Simulation summary

We ran r2SCAN on Zn2SeTe in R3m (R3m order with 25% unlike pairs) and found that its calculated electronic band gap is 1.0 eV. As measured, ZnSe0.5Te0.5 (alloy, F-43m) has a band gap of 2.12 eV.

We ran GW (G0W0 from HSE06) on C7H3ClN2O2 in P-1 (at 3 gigapascals) and found that its calculated electronic band gap is 5.5 eV.

When C6H5BrN2 in P-1 (at 4 gigapascals) is calculated with DSH, the calculated electronic band gap is 3.9 eV.

When PtPd3Ni4 in I4/mmm (+1.5% biaxial strain in the (001) plane) is calculated with PBEsol, the calculated electronic band gap is 0.0 eV.

When alpha-PbO2-type SnO2 in Pbcn is calculated with HSEsol, the calculated electronic band gap is 3.1 eV. Experiment gives SnO2 (Pbcn) a band gap of 3.74 eV (film, optical transmission).

When Rh5Pd in P-3m1 is calculated with HISS, the calculated electronic band gap is 0.0 eV.

We ran PBEsol on Hf2Nb3MoN6 in Amm2 (-1% biaxial strain in the (001) plane) and found that its calculated electronic band gap is 0.0 eV.

We ran M08-SO on LaSc3As4Se4 in Pm (in the LaSc3As4Te4 lattice) and found that its calculated electronic band gap is 2.6 eV.

We ran WC on LaPS in Pnma (remark: doubtful: the gap is so narrow that the bands may be crossed or inverted) and found that its calculated electronic band gap is 0.1 eV.

When ZrTi5C4 in P3m1 is calculated with HSE06, the calculated electronic band gap is 0.0 eV.

We ran GW (G0W0 from r2SCAN) on tungsten bronze K2LaNb5O15 (biaxially strained by -1.2% in the (001) plane) and found that its calculated electronic band gap is 3.2 eV.

We ran PBEsol on Li3AcSb2 in P-3m1 and found that its calculated electronic band gap is 0.2 eV.

When TiSTe in P3m1 is calculated with r2SCAN+rVV10, the calculated electronic band gap is 0.0 eV.

We ran LDA on Rb2K2AuBr2Cl in P2/m (+1.2% biaxial strain in the (001) plane) and found that its calculated electronic band gap is 3.1 eV.

When an isolated sheet of InSiTe3 (under an in-plane biaxial strain of +1.5%) is calculated with HSE06, the calculated electronic band gap is 1.5 eV.

We ran HSE06 on GaAl4PAs4 in R3m (+3.38% shear deformation between [1-100] and [11-20]) and found that its calculated electronic band gap is 1.7 eV.

We ran HSEsol on B2 rhodium aluminide in Pm-3m and found that its calculated electronic band gap is 0.0 eV.

We ran LDA on ZrSiS4 in I4_1/amd (at 1 gigapascals) and found that its calculated electronic band gap is 1.4 eV.

When Sn3Ge12Pb in P3m1 (uniaxial strain ∥ [11-20]: -0.5%) is calculated with r2SCAN+D3(BJ), the calculated electronic band gap is 0.0 eV.

When Ba2Mo2NO5 in P4/mmm is calculated with PBEsol+DMFT, the calculated electronic band gap is 0.0 eV.

We ran HSE06 on YbIn2O4 in C2/m (+1.5% shear deformation between [0001] and [1-100]) (remark: 4f levels left out) and found that its calculated electronic band gap is 1.9 eV.

We ran LDA+SOC on ReWSe4 in P-3m1 and found that its calculated electronic band gap is 0.0 eV.

When 4H-SiC in P63mc (+4.5% shear strain between [1-100] and [11-20]) is calculated with DD-r2SCANH, the calculated electronic band gap is 3.0 eV. When unstrained SiC (4H, P63mc) is measured, the band gap is 3.26 eV (300 K).

When Ag3BiO4 in I-42m (on the lattice of Ag3NbO4) is calculated with M06-2X, the calculated electronic band gap is 2.7 eV.

We ran r2SCAN on NiIr5 in Cmmm (biaxially strained by +2% in the (001) plane) and found that its calculated electronic band gap is 0.0 eV.

When lithium tetracyanoborate in P-43m is calculated with DD-RSH-CAM, the calculated electronic band gap is 10.9 eV.

We ran HSE06 on a sheet of MgCl2 (+0.5% biaxial strain in its plane) and found that its calculated electronic band gap is 7.5 eV.

We ran r2SCAN on Fr3HI2 in P-3m1 and found that its calculated electronic band gap is 3.0 eV.

We ran HSE06 on Rb2CdGeSe4 in I-4 (+3% shear deformation between [100] and [001]) and found that its calculated electronic band gap is 2.5 eV.

When BaCu2TiS4 in I222 (at 3 gigapascals) is calculated with PBEsol, the calculated electronic band gap is 0.4 eV.

We ran mBJ on MgHgCdS3 in P3m1 (in the MgHgZnS3 lattice) and found that its calculated electronic band gap is 2.0 eV.

When ZrFe2Sn in Fm-3m (in the ZrRu2Sn lattice) is calculated with PBEsol, the calculated electronic band gap is 0.0 eV.